HSE06 gives ZnAg2SiSe2Te2 (C2, monoclinic) a calculated smallest direct gap of 1.218 eV.
HSE06 gives InCu2TlCl6 (R-3, rhombohedral) a calculated smallest direct gap of 2.915 eV.
In the lab, C2H5NO2 (P31) shows an optical gap of 4.86 eV (UV-vis transmission). DD-r2SCANH predicts that gamma-glycine (C2H5NO2) has a calculated smallest direct gap of 9.574 eV.
revM06 predicts that C6H6N2O4S (Cc) (+2.25% shear strain between [001] and [010]) has a calculated smallest direct gap of 5.717 eV.
Experimentally, ZnSiAs2 (I-42d) has a smallest direct gap of 2.13 eV (300 K, A transition, electroreflectance). HSE06 gives chalcopyrite zinc silicon arsenide (I-42d, tetragonal) a calculated smallest direct gap of 1.819 eV and a mh* (harmonic average over directions) of 0.210 m0.
HSE06 predicts that ordered Mg0.5Cd0.5SnO3 (R3, rhombohedral) has a calculated smallest direct gap of 3.594 eV and a mh* (harmonic average over directions) of 2.254 m0.
mBJ predicts that AuLaO2 (Pnnm, orthorhombic) (+0.5% biaxial strain parallel to (010)) has a calculated smallest direct gap of 3.225 eV.
HSE06+D3(BJ) gives CdLiCl3 (Cmc21, orthorhombic) a calculated smallest direct gap of 4.708 eV and a mh* (harmonic average over directions) of 1.201 m0.
HSEsol predicts that ordered Cu2HfSe2.5S0.5 (Pm, monoclinic) has a calculated smallest direct gap of 1.206 eV and a median ħω of optical transitions of 4.189 eV.
HSE06 predicts that Zr6N6TeS2 (P-31m, trigonal) has a calculated smallest direct gap of 1.124 eV, a Voigt–Reuss–Hill shear modulus of 83.49 GPa, a Young's modulus (Voigt–Reuss–Hill average) of 213.6 GPa, a C11 of 273.8 GPa, a C12 of 130.5 GPa and a C13 of 94.82 GPa.
Experimentally, ZrSe2 (P-3m1) has a smallest direct gap of 1.61 eV. HSEsol predicts that zirconium diselenide (P63mc, hexagonal) has a calculated smallest direct gap of 1.779 eV.
GLLB-SC gives ordered In0.5Ga0.5P0.5As0.5 (Pmm2, orthorhombic) (-1.6% biaxial strain parallel to (001)) a calculated smallest direct gap of 0.895 eV.
r²SCAN predicts that ordered Sn0.375Ge0.625Se (Cm, monoclinic) (Cm site ordering, fraction of unlike pairs = 25%) has a calculated smallest direct gap of 1.049 eV.
SCAN0 predicts that ordered Hf0.5Zr0.5O2 (Cmmm, orthorhombic) (strained +0.75% in shear between [100] and [001]) has a calculated smallest direct gap of 6.422 eV.
HSE06 predicts that TiSi2-type Al2Ru (+2% equibiaxial strain in (001), other strain components zero) has a calculated smallest direct gap of 1.652 eV, a strain energy of 13.87 meV/atom and a mean biaxial stress (tension positive) of 7.724 GPa.
LDA predicts that gold trichloride (P21/c, monoclinic) (-1% biaxial strain parallel to (001)) has a calculated smallest direct gap of 1.181 eV.
When LuVO4 (I41/amd) is measured, the band gap is 3.76 eV (optical absorption). HSE06 gives zircon-type lutetium orthovanadate a calculated smallest direct gap of 4.561 eV and a mh* (harmonic average over directions) of 4.775 m0.
r²SCAN gives KCs2SbF6 (Fm-3m, cubic) a calculated smallest direct gap of 4.666 eV.
r²SCAN gives CdFr4P2 (R-3m, rhombohedral) a calculated smallest direct gap of 0.856 eV.
B1WC predicts that GaAgP2SeS5 (P1, triclinic) has a calculated smallest direct gap of 2.346 eV.
HSE06 gives Si3CSe8 (C2, monoclinic) a calculated smallest direct gap of 2.693 eV and a mh* (harmonic average over directions) of 1.127 m0.
HSE06@PBE predicts that ordered K0.5Na0.5TaO3 (Amm2, orthorhombic) (at 7.5 gigapascals) has a calculated smallest direct gap of 4.292 eV.
LDA predicts that C6H3F3 (C2/c, monoclinic) (at 3 gigapascals) has a calculated smallest direct gap of 4.249 eV.
DD-RSH-CAM predicts that KBrI6 (R-3m, rhombohedral) has a calculated smallest direct gap of 2.482 eV.
RS-DDH predicts that ordered KTa0.5Nb0.5O3 (R3m, rhombohedral) has a calculated smallest direct gap of 3.966 eV.
HSE06 gives a sheet of GeBiSbTe4 (+3.6% biaxial strain in its plane) a calculated smallest direct gap of 0.577 eV, a strain energy of 17.70 meV/atom and a mean in-plane stress (σxx + σyy)/2 (negative in compression) of 3.296 N/m.
r2SCAN+rVV10 predicts that PdGeS3 (C2/m, monoclinic) has a calculated smallest direct gap of 1.675 eV.
PBEsol predicts that Zn3Pb2STe4 (R3m, rhombohedral) has a calculated smallest direct gap of 0.282 eV.
Experiment gives Kr (solid, Fm-3m) at ambient pressure a band gap of 11.6 eV (single crystal). HSE06+D3 gives krypton (Fm-3m, cubic) (at 2 gigapascals) a calculated smallest direct gap of 8.852 eV.
DD-r2SCANH predicts that Lu8O8H7F (R3m) has a calculated smallest direct gap of 5.186 eV.
LDA gives silicon monosulfide (Cmc21, orthorhombic) (+2.25% [100] uniaxial strain) (remark: doubtful: the cells may differ in a second way, such as a distortion that only some of them made, so their differences needn't come from the stated change) a calculated smallest direct gap of 0.699 eV.
HSE06 predicts that bismuth oxytelluride (I4/mmm, tetragonal) (-0.5% [110] uniaxial strain) has a calculated smallest direct gap of 1.732 eV.